Formula	Symmetry	Case	Method	Remark	Result	observed
ordered Mg0.4Cd0.2Zn0.4S	R3m, No. 160	-	PET-OMat-S (machine-learned potential)	-	average volume per atom 22.5 Å³ per atom	-
rhombohedral bismuth(III) telluride	R-3m, No. 166	at p = 3 GPa	r²SCAN+D3(BJ)	-	average volume per atom 32.4 Å³ per atom	Bi2Te3 (R-3m) at ambient pressure: volume 33.87 Å³/atom (diffraction)
La-Cu-Zn compound La4CuZn	P4/mmm, No. 123	-	PET-OMAD-S (machine-learned potential)	doubtful: it relaxed to a cell whose proportions differ from the given one's by over 8%; without LO-TO splitting	highest optical phonon frequency at Γ 133 1/cm	-
sodium magnesium antimonide (NaMgSb)	F-43m, No. 216	-	MACE-MPA-0 (machine-learned potential)	-	compression modulus 41 GPa	-